According to PET-OMAD-S+D3(BJ) (machine-learned potential), WMoS2Te2 in P-6m2 (uniaxial strain ε = +0.5% along [0001]) has a strain energy of 0.164 meV per atom and a uniaxial stress (tension positive) of 0.507 GPa.

At the HSE06@PBE level, RbCdF3 in Pm-3m (-2.25% (110) biaxial strain) shows a calculated E_g^dir of 6.638 eV.

According to PET-OMAD-S (machine-learned potential), SiGe5N8 in I-4 (+2% (001) biaxial strain) has a strain energy of 6.846 meV per atom and an average in-plane stress (tensile positive) of 5.024 GPa.

At the r²SCAN level, tetragonal SrRuO3 in I4/mcm (-1% (001) biaxial strain) shows a lattice parameter a of 5.469 Å, a unit-cell edge length c of 8.052 Å, a mass density of 6.527 g/cm3, an average nearest-neighbor distance of 2.094 Å, a minimum first-shell coordination distance d_min of Sr of 2.549 Å and a longest Sr–X distance (X = first-shell neighbor) of 3.059 Å. Experiment gives unstrained SrRuO3 (orthorhombic, Pnma) a density of 6.484 g/cm³.

According to r²SCAN, LaNiSi in I41md ((001) biaxial strain, ε_∥ = -4.5%, ε_⊥ = 0) has an average nearest-neighbor distance of 2.555 Å, a minimum first-shell coordination distance d_min of Si of 2.309 Å and a longest Si–X distance (X = first-shell neighbor) of 2.333 Å.

At the GGA-PBEsol level, MgHg4S5 in I-4m2 (cell parameters taken from CdHg4S5) shows an arithmetic mean of the Voigt and Reuss shear moduli of 16.86 GPa, a Young's modulus (Voigt–Reuss–Hill average) of 45.84 GPa, an elastic tensor component C11 of 83.57 GPa, an elastic tensor component C12 of 32.72 GPa, an elastic tensor component C13 of 47.95 GPa and an elastic tensor component C33 of 65.14 GPa.

According to r²SCAN, Zr3Ag3Hg2 in Pmm2 has an enthalpy of formation of 0.00 eV per atom.

At the GGA-PBE level, Sr2LaTaAs4 in C2/m shows a minimum first-shell coordination distance d_min of Sr of 3.097 Å and a longest Sr–X distance (X = first-shell neighbor) of 3.236 Å.

According to PET-OMat-S (machine-learned potential), Sc2Fe3Ga in P63/mmc has a V/N of 14.8 Å³/atom.

At the GGA-PBEsol level, Pd3Nb2Se8 in Pbam ((001) biaxial strain, ε_∥ = +2%, ε_⊥ = 0) (remark: doubtful) shows a harmonic average of the effective mass of holes over crystal directions of 1.075 mₑ.

According to PET-OMat-S (machine-learned potential), In7AlN7As in Pm (remark: without LO-TO splitting) has a highest phonon wavenumber at q = 0 (without LO–TO splitting) of 602 1/cm.

According to LDA, Cs3Bi in Fm-3m has an electron band mass of 0.13 mₑ.

At the r²SCAN level, CdTe shows an electron band mass of 0.09 mₑ. Measurements on it find an electron mass of 0.096 m_e (cubic).

According to GGA-PBE, a 2D form of Sb2Se2Te (-1.5% in-plane biaxial strain) has a lowest optical-branch frequency at the BZ center (negative for an imaginary mode) of 44.90 1/cm.

According to PBE+D3, H-LaBO3 in P21/m (uniaxial strain ε = -1% along [001]) has a calculated band gap of 4.23 eV.

At the CHGNet 0.3.0 (machine-learned potential) level, SnSiO4 in Cmmm (+3% biaxial strain in the (001) plane) shows a V/N of 10.5 Å³/atom.

At the rigid-ion Morse (force field) level, Zn2SnGeO6 in R3 (+1.5% (0001) biaxial strain) shows a V/N of 10.4 Å³/atom.

According to PET-OMat-S (machine-learned potential), KSbN2O8 in R-3 (-1.5% (0001) biaxial strain) has a strain energy of 2.367 meV per atom and an average in-plane stress (tensile positive) of -2.094 GPa.

At the LDA level, TaW5CN5 in P3m1 (cell parameters taken from TaNb5CN5) shows a density of states within about 0.4 eV of the Fermi energy of 0.527 states/eV per atom.

According to PET-OMat-S (machine-learned potential), In3Ga2AlSb6 in C2 has an enthalpy of formation of -0.11 eV per atom.

At the r²SCAN+D3(BJ) level, Sc3InAl2N6 in Cm (-0.75% (001) biaxial strain) shows a one-third of the trace of the high-frequency dielectric tensor of 7.497 and a direction-averaged n(0) of 2.738.

According to LDA, hcp Ni in P63/mmc (uniaxial strain ε = -0.8% along [1-100]) has a total magnetic moment per atom of 0.65 μ_B/atom. Experiment gives unstrained Ni (fcc, Fm-3m) a saturation moment per atom of 0.6 μB.

At the RPBE level, InGa2AlO6 in Cm (at p = 3 GPa) shows a calculated band gap of 1.71 eV.

At the TPSS level, VO2 in I4/mmm (FM state) (remark: doubtful: it includes the strain energy of another functional's geometry) shows an enthalpy of formation of -2.29 eV per atom. In the lab, V2O4 (P21/c) shows a formation enthalpy of -342 kcal/mol (298 K).

According to PBE+D3(BJ), Mo4S7Se in Pm (uniaxial strain ε = +1.5% along [010]) has a V/N of 17.7 Å³/atom.

At the GGA-PBEsol level, FeAlF5 in Immm (uniaxial strain ε = +2.25% along [010]) shows a lattice parameter a of 3.570 Å, a cell parameter along the b axis of 6.339 Å, a unit-cell edge length c of 7.478 Å, a mass density of 3.490 g/cm3, an average nearest-neighbor distance of 1.832 Å and a minimum first-shell coordination distance d_min of Fe of 1.929 Å. Experiment gives FeAlF5 (Immm) a = 3.557, b = 6.203, c = 7.429 Å (diffraction, on the paper's own axes).

At the GGA-PBEsol level, Al4HfTiO10 in Amm2 (-2.4% (001) biaxial strain) shows a harmonic average of the effective mass of holes over crystal directions of 0.961 mₑ, a strain energy of 15.23 meV per atom and an average in-plane stress (tensile positive) of -9.472 GPa.

At the GGA-PBE level, LaTiAl2O6 in I-42m (at p = 1.5 GPa) shows a V/N of 10.2 Å³/atom.

At the r²SCAN level, TlCu7O4 in C2/m shows an enthalpy of formation of -0.50 eV per atom.

According to GGA-PBE, TiAl3-type TaGa3 has a density of states within about 0.2 eV of the Fermi energy of 0.219 states/eV per atom and a mean Fermi velocity ⟨v_F⟩ of 3.733 10⁵ m/s.

At the optB86b-vdW level, a 2D form of SnPS3 shows an electron band mass of 0.64 mₑ.

At the WC level, NiZnTi2O6 in R3 shows a max. atomic spin moment m_s of 1.517 Bohr magnetons.